B1 Fe2 O12 P3 (space group P6₃/m, No. 176) by r2SCAN+D3 (remark: D3 may have made this false) → spin moment of Fe 3.92 μB
Heusler Fe₂MnSi by B3LYP → spin moment of Fe 2.59 μB, spin moment of Mn 3.71 μB [measured: ordered moment 2.3 μB (L2_1 full Heusler, for Mn, neutron diffraction)]